Calculated properties

ordered Mg0.5Hg0.5Te in Pmn21, No. 31, pressure: 3 GPa / PBEsol (remark: without LO-TO splitting) / maximum zone-center phonon frequency (no LO-TO splitting): 284 1/cm
Ba2GaVO6 in Fm-3m, No. 225, in the unit cell of Ba2GaTaO6 / HSE06 / computed band gap: 2.71 eV
epsilon-indium sulfide, biaxially strained by -3% in the (11-20) plane, cell otherwise fixed / MACE-MPA-0 (machine-learned potential) / softest optical mode frequency at q = 0 (negative if unstable): 62.34 1/cm
LuZrSbO6 in P312, No. 149 / r2SCAN+D3(BJ) (remark: doubtful) / mh* (harmonic average over directions): 1.641 m0
yttrium oxytelluride in I4/mmm, No. 139, biaxially strained by -0.8% in the (110) plane / r2SCAN / softest optical mode frequency at q = 0 (negative if unstable): 67.29 1/cm
InMg5 in P4/mmm, No. 123 / HSE06 / bulk modulus B: 38 GPa
LaPdGeC in P4/nmm, No. 129 / MACE-MPA-0 (machine-learned potential) / mean atomic volume: 18.5 Å³ per atom
Ba6SrCa2Zn3 in Cmm2, No. 35, biaxially strained by +1.5% in the (001) plane / r2SCAN / distance from calcium to the furthest atom in its first coordination sphere: 3.329 Å / strain perpendicular to the (001) plane: -0.984 %
dicobalt silicide in Fm-3m, No. 225, biaxially strained by -2% in the (001) plane / PET-OMat-S (machine-learned potential) / mean atomic volume: 12.0 Å³ per atom [measured: unstrained Co2Si (Pnma): volume 10.89 Å³/atom (diffraction)]
PdPt2Bi2 in R-3m, -2% biaxial strain in the (0001) plane / LDA / near-Fermi-level density of states (DOS, window half-width ≈ 0.2 eV): 0.411 states/eV per atom / strain energy Es: 9.110 meV/atom / mean in-plane stress σ∥ (positive = tensile): -3.456 GPa
L12 PdAu3 in Pm-3m, No. 221 / LDA+SOC / computed band gap: 0.00 eV
V2Mo in Fmmm, No. 69 / r2SCAN / near-Fermi-level density of states (DOS, window half-width ≈ 0.2 eV): 1.084 states/eV per atom / mean Fermi speed: 4.483 10⁵ m/s / Drude plasma energy ħω_p averaged over directions: 7.297 eV / ρ0λ averaged over transport directions: 5.231 10⁻¹⁶ Ω m²
MgSe in P42/mnm / HSE06 / unit-cell edge length a: 7.171 Å / c-axis lattice parameter: 4.261 Å / crystallographic density Dx: 3.131 g/cm3 / mean nearest-neighbour distance: 2.555 Å [measured: MgSe (phase not stated): density 4.21 g/cm³]
ordered Sc0.5Al0.5N in Pmmm, No. 47 / r2SCAN / formation energy: -1.75 eV/atom
Rb2HfBr6 in I4/m, No. 87 / HSE06 / computed minimum direct band gap: 4.371 eV
In2Al4N3As3 in P3m1 / N12 / mean atomic volume: 17.5 Å³ per atom